DFT results

Compound	Symmetry	lab value	Functional	Result
BaLuCuFeO5	P4mm	-	r²SCAN+U shifted to the HSE06 gap	refractive index at long wavelengths 2.19; electronic permittivity 4.79; refractive index at 589 nm 2.31; birefringence at long wavelengths 0.249; birefringence at 589 nm 0.358; Abbe number 11
Na2Ag2NiCl6	C2/m	-	r²SCAN+U+rVV10 shifted to the HSE06 gap	refractive index at long wavelengths 1.85; electronic permittivity 3.41; refractive index at 589 nm 1.89; birefringence at long wavelengths 0.046; birefringence at 589 nm 0.068; Abbe number 24
Pu2SrCs3O9	Cm	-	r²SCAN shifted to the HSE06 gap	refractive index at long wavelengths 2.12; electronic permittivity 4.51; refractive index at 589 nm 2.25; birefringence at long wavelengths 0.106; birefringence at 589 nm 0.156; onset of direct absorption at 1 per μm 2.40 eV
C10H4I2	P21/c	-	r²SCAN+rVV10 shifted to the HSE06 gap	refractive index at long wavelengths 2.05; electronic permittivity 4.19; refractive index at 589 nm 2.19; birefringence at long wavelengths 0.581; birefringence at 589 nm 0.744; Abbe number 8.6
PbPF7	P-1	-	r²SCAN+rVV10 shifted to the HSE06 gap	refractive index at long wavelengths 1.59; electronic permittivity 2.54; refractive index at 589 nm 1.61; birefringence at long wavelengths 0.035; birefringence at 589 nm 0.037; Abbe number 62
Na2K3I5	Immm	-	r²SCAN+rVV10 shifted to the HSE06 gap	refractive index at long wavelengths 1.77; electronic permittivity 3.13; refractive index at 589 nm 1.81; birefringence at long wavelengths 0.003; birefringence at 589 nm 0.003; Abbe number 26
RhAsP	P21	-	r²SCAN shifted to the HSE06 gap	refractive index at long wavelengths 4.50; electronic permittivity 20.2; refractive index at 589 nm 4.84; birefringence at long wavelengths 0.106; birefringence at 589 nm 0.737; onset of direct absorption at 1 per μm 1.09 eV
Np2TlK3S6	C2/m	-	r²SCAN+rVV10 shifted to the HSE06 gap	refractive index at long wavelengths 2.36; electronic permittivity 5.58; refractive index at 589 nm 2.55; birefringence at long wavelengths 0.348; birefringence at 589 nm 0.462; onset of direct absorption at 1 per μm 1.72 eV
CaPO3F·2H2O	P-1	-	r²SCAN+rVV10 shifted to the HSE06 gap	refractive index at long wavelengths 1.53; electronic permittivity 2.35; refractive index at 589 nm 1.54; birefringence at long wavelengths 0.028; birefringence at 589 nm 0.030; Abbe number 85
PdP3O9	Cc	-	r²SCAN shifted to the HSE06 gap	refractive index at long wavelengths 1.83; electronic permittivity 3.34; refractive index at 589 nm 1.92; birefringence at long wavelengths 0.013; birefringence at 589 nm 0.030; onset of direct absorption at 1 per μm 2.46 eV
C3H8INO2	P21/c	-	r²SCAN+rVV10 shifted to the HSE06 gap	refractive index at long wavelengths 1.65; electronic permittivity 2.73; refractive index at 589 nm 1.68; birefringence at long wavelengths 0.027; birefringence at 589 nm 0.027; Abbe number 38
C16H28Mg3N2O24	P-1	-	r²SCAN+rVV10 shifted to the HSE06 gap	refractive index at long wavelengths 1.65; electronic permittivity 2.73; refractive index at 589 nm 1.68; birefringence at long wavelengths 0.283; birefringence at 589 nm 0.315; Abbe number 29
TaTl2Cl6	C2/m	-	r²SCAN+rVV10 shifted to the HSE06 gap	refractive index at long wavelengths 2.11; electronic permittivity 4.45; refractive index at 589 nm 2.08; birefringence at long wavelengths 0.084; birefringence at 589 nm 0.256; onset of direct absorption at 1 per μm 1.47 eV
RbH2Cl	Pmmn	-	r²SCAN+rVV10 shifted to the HSE06 gap	refractive index at long wavelengths 1.51; electronic permittivity 2.29; refractive index at 589 nm 1.53; birefringence at long wavelengths 0.034; birefringence at 589 nm 0.035; Abbe number 50
r-BN	-	BN (4-coordinated): refractive index = 2.117 (at 589 nm); BN (cubic, F-43m): electronic permittivity = 4.5 (300 K); BN (hexagonal layered (hBN), P63/mmc): size of the birefringence = 0.9 (single crystal, at 250 nm, optically negative, imaging spectroscopic ellipsometry)	r²SCAN+rVV10 shifted to the HSE06 gap	refractive index at long wavelengths 1.94; electronic permittivity 3.76; refractive index at 589 nm 1.98; birefringence at long wavelengths 0.369; birefringence at 589 nm 0.399; Abbe number 35
Y2HoN3	P-3m1	-	r²SCAN shifted to the HSE06 gap	refractive index at long wavelengths 2.92; electronic permittivity 8.51; refractive index at 589 nm 3.03; birefringence at long wavelengths 0.000; birefringence at 589 nm 0.002; onset of direct absorption at 1 per μm 1.49 eV
C26H36N4O6	P-1	-	r²SCAN+rVV10 shifted to the HSE06 gap	refractive index at long wavelengths 1.68; electronic permittivity 2.81; refractive index at 589 nm 1.70; birefringence at long wavelengths 0.221; birefringence at 589 nm 0.242; Abbe number 35
TlBS3	Cc	-	r²SCAN shifted to the HSE06 gap	refractive index at long wavelengths 2.43; electronic permittivity 5.90; refractive index at 589 nm 2.57; birefringence at long wavelengths 0.196; birefringence at 589 nm 0.216; onset of direct absorption at 1 per μm 3.02 eV
MnBa2PoO6	Fm-3m	-	r²SCAN+U shifted to the HSE06 gap	refractive index at long wavelengths 3.25; electronic permittivity 10.5; refractive index at 589 nm 2.66; onset of direct absorption at 1 per μm 1.08 eV; theoretical onset above band gap 0.00 eV; onset of direct absorption at 10 per μm 1.24 eV
CrCs2Cl2F4	I4/mmm	-	r²SCAN+U+rVV10 shifted to the HSE06 gap	refractive index at long wavelengths 1.69; electronic permittivity 2.86; refractive index at 589 nm 1.72; birefringence at long wavelengths 0.101; birefringence at 589 nm 0.121; onset of direct absorption at 1 per μm 4.97 eV
PON	P32	-	r²SCAN shifted to the HSE06 gap	refractive index at long wavelengths 1.79; electronic permittivity 3.19; refractive index at 589 nm 1.81; birefringence at long wavelengths 0.015; birefringence at 589 nm 0.017; Abbe number 61
CrAuS4	P2/m	-	r²SCAN shifted to the HSE06 gap	refractive index at long wavelengths 3.15; electronic permittivity 9.91; refractive index at 589 nm 3.86; birefringence at long wavelengths 0.464; birefringence at 589 nm 0.858; onset of direct absorption at 1 per μm 1.82 eV
Cs3LaPm2S6	C2/m	-	r²SCAN+rVV10 shifted to the HSE06 gap	refractive index at long wavelengths 2.17; electronic permittivity 4.69; refractive index at 589 nm 2.27; birefringence at long wavelengths 0.075; birefringence at 589 nm 0.094; Abbe number 14
C8H17N5O2	P-1	-	r²SCAN+rVV10 shifted to the HSE06 gap	refractive index at long wavelengths 1.65; electronic permittivity 2.73; refractive index at 589 nm 1.68; birefringence at long wavelengths 0.241; birefringence at 589 nm 0.268; Abbe number 38